Q: What does r2SCAN+rVV10 give for the (1 0 0) face of thallium niobate (TlNbO3) [#14] (against: water)?
A: The semilocal ionization energy is 5.20 eV and the χ (semilocal DFT) is 2.38 eV.

Task: estimate the r2SCAN result for Mo3Zn [Pm-3n].
Answer: average volume per atom 15 Å³/atom

Task: estimate the HSE06 result for rhombohedral lanthanum oxyfluoride.
Answer: computed E_gap 5.9 eV

Q: What does r2SCAN give for Hf1 Nb3 O13 Pb3 Tl1 [#146]?
A: The formation energy per atom is -2.5 eV/atom.

Task: estimate the r2SCAN result for Al1 Si1 W3 [#129].
Answer: B0 241 GPa

Q: What does r2SCAN give for Al7 Mn7 Ni2 [#123]?
A: The formation energy per atom is -0.4 eV/atom.

When Al3 Ga1 O6 (alloy, R-3c) is measured, the band gap is 7.88 eV (film, XPS energy-loss onset).
Task: estimate the HSE06 result for Al3 Ga1 O6 [#148].
Answer: computed minimum direct band gap 6.92 eV and computed electronic band gap Eg with SOC included 6.86 eV

Task: estimate the r2SCAN result for Al3 Li1 Se14 Y6 [#143].
Answer: formation energy per atom -1.8 eV/atom

Q: What does a calculation of effective masses (r2SCAN on HSE06's structure, without spin-orbit coupling) give for Al2 Be1 N4 Si1 [#7]?
A: The abs(Ec↑ − Ec↓) is 0.00 eV, the vertical energy gap from the conduction band edge to the next band up is 0.58 eV, the smallest separation ΔE_min to the next band for near-edge hole states is 0.05 eV, the effective hole mass mh* along the direction of smallest mass is 0.46 m_0, the hole effective mass in the heaviest direction is 3.26 m_0 and the absolute VBM offset between spin channels is 0.00 eV.

Q: What does r2SCAN give for Cs3 Gd1 Lu2 O6 [#193] (remark: the magnetic order is undecided)?
A: The magnetic moment per atom is 0.6 μB/atom.

Task: estimate the r2SCAN result for P1 S4 Zr3 [#166].
Answer: formation energy per atom -1.7 eV/atom

Task: estimate the r2SCAN result for Cu2GaAlO4 [C2/m].
Answer: average volume per atom 10 Å³/atom

Task: estimate the HSE06 result for Ga1 P1 S1 Zn1 [#160].
Answer: computed E_gap 2.8 eV

Task: estimate the r2SCAN+rVV10 result for Al1 As2 Ga1 [#29].
Answer: modulus of rigidity (G) 46 GPa and Young's modulus E 114 GPa

Q: What does r2SCAN give for Au1 Ca2 Ni1 [#51]?
A: The formation energy per atom is -0.4 eV/atom.

Q: What does r2SCAN give for the (01-12) face of Bi1 Lu1 O2 [#166]?
A: The adsorption energy of the undissociated H2 molecule with the r²SCAN meta-GGA is -0.14 eV.